orthorhombic Ga1 N1 O1 Zn1 [Pca21, #29], under uniaxial strain of -1.5% in the [100] direction by mBJ → calculated band gap Eg 2.7 eV
cubic Ag1 Cr4 Mn1 Se8 [F-43m, #216], -0.8% equibiaxial strain in (001) by HSE06 → calculated band gap Eg 0.0 eV
monoclinic Bi1 P1 Se3 [P21/m, #11] by HSE06 → calculated band gap Eg 0.7 eV
orthorhombic ordered Ga0.4Al0.6P0.2As0.8 [Imm2, #44], cell parameters taken from In2Al3PAs4 by GW (G0W0 from PBEsol) → calculated band gap Eg 1.6 eV
trigonal S2 Se4 Ti1 W2 [P3m1, #156] by rev-vdW-DF2 → calculated band gap Eg 0.0 eV
triclinic C4H5IN2O [P-1, #2], at a pressure of 4 GPa by PBE0-1/3 → calculated band gap Eg 5.8 eV
orthorhombic S1 Se1 Sn1 [Pbcm, #57] by r2SCANh → calculated band gap Eg 2.6 eV [experimental value: S1 Se1 Sn1 (alloy, P-3m1): band gap 1.59 eV (nanostructure, diffuse reflectance)]
triclinic C9H7P3 [P-1, #2], +2% equibiaxial strain in (001) by DD-RSH-CAM → calculated band gap Eg 2.8 eV
trigonal Ag1 Al6 Ni1 Pt2 [P3m1, #156] by HSE06 → calculated band gap Eg 0.0 eV
monoclinic Cd1 Mg4 O6 Zn1 [C2, #5], uniaxial ε_[010] = +2%, ε⊥ = 0 by PBEsol+D3(BJ) → calculated band gap Eg 1.9 eV
monoclinic C2 O4 Sn1 [C2/c, #15] by HSE06 → calculated band gap Eg 3.7 eV
hexagonal As2 Ca3 Hg3 Sb1 [P-62m, #189] by HSE06 → calculated band gap Eg 0.0 eV
white tin (Sn), [110]–[001] shear strain: +4.5% by mTASK → calculated band gap Eg 0.0 eV [experimental value: unstrained Sn (I41/amd): band gap 0 eV (a metal, no gap)]
monoclinic Ag2 S3 Si1 [P21/c, #14], under uniaxial strain of +3% in the [010] direction by HSE06 → calculated band gap Eg 2.5 eV
Ba4Zn2PNAs2 [Pm], -1.5% biaxial strain in the (001) plane by evGW0@PBEsol (remark: doubtful: the step to a band edge, which was taken from another method's bands, may not hold here) → calculated band gap Eg 1.0 eV
Ga2TeSe [P-3m1], P-3m1 order with 0% unlike pairs by GW (G0W0 from r2SCAN) → calculated band gap Eg 1.6 eV [experimental value: GaTe0.5Se0.5 (alloy, monoclinic, C2/m): band gap 1.8 eV (nanostructure, photoluminescence)]
orthorhombic Co1 K2 Te2 [Ibam, #72], magnetic ordering: ferromagnetic by BLYP → calculated band gap Eg 0.0 eV
orthorhombic Al1 Cu1 S1 Se1 [I212121, #24], +3% equibiaxial strain in (010) by HSE06 → calculated band gap Eg 2.5 eV
zinc-blende InSb [F-43m, #216], +0.8% equibiaxial strain in (110) by HSE06 → calculated band gap Eg 0.2 eV [experimental value: unstrained InSb (F-43m): band gap 0.16 eV]
monoclinic La4 O10 Pb1 Sn1 [P2/m, #10], under uniaxial strain of +4.5% in the [010] direction by B3LYP → calculated band gap Eg 2.8 eV
hexagonal Al3 Co2 W3 [P-62m, #189] by r2SCAN+rVV10 → calculated band gap Eg 0.0 eV
In4Al2Sb3As3 [P-4m2], -1.2% biaxial strain in the (001) plane by r2SCAN → calculated band gap Eg 0.2 eV
tetragonal As1 Fe1 O6 Sr2 [I4/m, #87], magnetic ordering: ferromagnetic by GW (G0W0 from r2SCAN) → calculated band gap Eg 2.9 eV
tetragonal As1 Ba3 Br2 Cl1 [P4/mmm, #123] by revPBE0 → calculated band gap Eg 2.4 eV
Mo [I4/mmm] by HSE06 → calculated band gap Eg 0.0 eV [experimental value: Mo (Im-3m): band gap 0 eV (a metal, no gap)]
tetragonal Cl8 Sr1 Y2 [P4/mmm, #123] by HSE06 → calculated band gap Eg 4.6 eV
beta-BaHfP2O8 by DD-RSH-CAM → calculated band gap Eg 8.5 eV
tetragonal Ag1 Pt8 [I4/mmm, #139] by HSE12s → calculated band gap Eg 0.0 eV
tetragonal O1 S2 Y2 [P4/nmm, #129] by HISS → calculated band gap Eg 0.9 eV
tetragonal Ag1 Cu1 In2 Te4 [I-42m, #121] by r2SCAN → calculated band gap Eg 0.2 eV
HgZnSe2 [Cm] by HSE06 → calculated band gap Eg 0.7 eV
tetragonal Cu2 S4 Si1 Sr1 [P-42c, #112] by HSE06 → calculated band gap Eg 2.0 eV [experimental value: Cu2 S4 Si1 Sr1 (trigonal): band gap 3.04 eV]